DFT results

| Compound | Symmetry | Method | K$_0$ [GPa] | measured |
|---|---|---|---|---|
| rock-salt CsH | Fm-3m | r²SCAN+D3 | 10 | bulk modulus = 7.6 GPa (X-ray diffraction) |